DFT results

A freestanding sheet of HfPtSe₄ was studied in PBE0@PBE, where its ionization potential equals 6.3 eV.
The (010) surface plane of scotlandite (PbSO₃) (t_film = 5.3 Å) was studied in DFT-PBEsol, where its ionization potential equals 6.2 eV.
Measurements on TlI (Cmcm) find an ionisation energy of 5.6 eV (photoelectric emission). Within HSE06@PBE, a freestanding sheet of orthorhombic TlI (space group Cmcm) (1L nanosheet) is found to have an ionization potential of 5.7 eV.
A sheet of r-BN (space group R3m) (4 layers) was studied in DFT (LDA) (remark: doubtful), where its ionization potential equals 6.3 eV.
The (010) surface plane of marcasite-type FeSe₂ (t_film = 14.5 Å) was studied in DFT-PBEsol (remark: doubtful), where its ionization potential equals 4.9 eV.
In the lab, HgTe (F-43m) shows an ionisation energy of 5.5 eV (photoelectric threshold). Within DFT (r2SCAN), the (101̄0) surface plane of trigonal HgTe (space group P3₂21) (t_film = 5.5 Å) is found to have an ionization potential of 4.5 eV.
Within DFT-PBE, the (010) surface plane of orthorhombic ordered Sn₀.₅Si₀.₅O₂ (space group Cmmm) (t_film = 13.0 Å) is found to have an ionization potential of 7.3 eV.
Within DFT-PBEsol, the (100) surface of Pb5Se3Te2 (space group C2/m) (12.7 Å film) is found to have an ionization potential of 4.8 eV.
Within DFT-PBEsol, the (112̄0) surface plane of trigonal ordered GaP₀.₅Sb₀.₅ (space group P3m1) (t_film = 8.1 Å) is found to have an ionization potential of 5.0 eV.
In the lab, MgO (Fm-3m) shows an ionisation energy of 9.1 eV (UPS). Within DFT (LDA), the (10-10) surface of wurtzite MgO (space group P63mc) (11.4 Å film) is found to have an ionization potential of 5.7 eV.
The (100) surface plane of orthorhombic ordered Ga₀.₆Al₀.₄P₀.₆As₀.₄ (space group Imm2) (t_film = 7.8 Å) was studied in DFT-PBE, where its ionization potential equals 5.2 eV.
The (100) surface plane of TlSe-type TlInS₂ (space group I4/mcm) (t_film = 15.5 Å) was studied in DFT-PBEsol, where its ionization potential equals 5.7 eV.
Experimentally, GaSe (phase not stated) has an ionisation energy of 5.4 eV. Within optB88-vdW, a sheet of γ-GaSe (space group R3m) (3 layers) is found to have an ionization potential of 5.7 eV.
Within HSE06@PBE, a sheet of InSbSTe2 (space group R3m) (1 layer) (remark: doubtful) is found to have an ionization potential of 5.9 eV.
A freestanding sheet of monoclinic BiSbSeTe₂ (space group Pm) (1L nanosheet) was studied in DFT (r2SCAN) (remark: doubtful), where its ionization potential equals 5.2 eV.
Within DFT-PBEsol, the (010) surface plane of monoclinic ordered Sc₀.₆In₀.₂Al₀.₂N (space group Cm) (t_film = 8.9 Å) is found to have an ionization potential of 4.1 eV.
A freestanding sheet of rhombohedral MnBi₂Te₄ (space group R3̄m) (2-layer stack) was studied in vdW-DF-cx, where its ionization potential equals 4.8 eV.
Experiment gives the (110) surface of ZnS (F-43m) an ionisation energy of 7.5 eV ((110) face, photoemission). The (110) surface plane of zincblende ZnS (t_film = 17.1 Å) was studied in DFT-PBE, where its ionization potential equals 6.0 eV.
Within WC, the (101̄0) surface plane of hexagonal-diamond Ge (space group P6₃/mmc) (d_slab = 6.9 Å, hydrogen termination) is found to have an ionization potential of 4.4 eV.
Within WC, the (11-20) surface of MgZnO2 (space group P3m1) (6.6 Å film) is found to have an ionization potential of 5.6 eV.
Within HSE06@PBE, the (010) surface plane of monoclinic In₂Hf₂O₇ (space group C2/m) (t_film = 4.5 Å) is found to have an ionization potential of 7.8 eV.
The (010) surface plane of α-PbF₂ (t_film = 5.8 Å) was studied in HSE06@PBE, where its ionization potential equals 7.2 eV.
The (010) surface plane of orthorhombic CdAs (space group Pbca) (t_film = 7.8 Å) was studied in hybrid DFT (HSE06), where its ionization potential equals 4.9 eV.
A freestanding sheet of rhombohedral InS (space group R3m) (4-layer stack) was studied in revPBE+D3(BJ) (remark: doubtful), where its ionization potential equals 5.8 eV.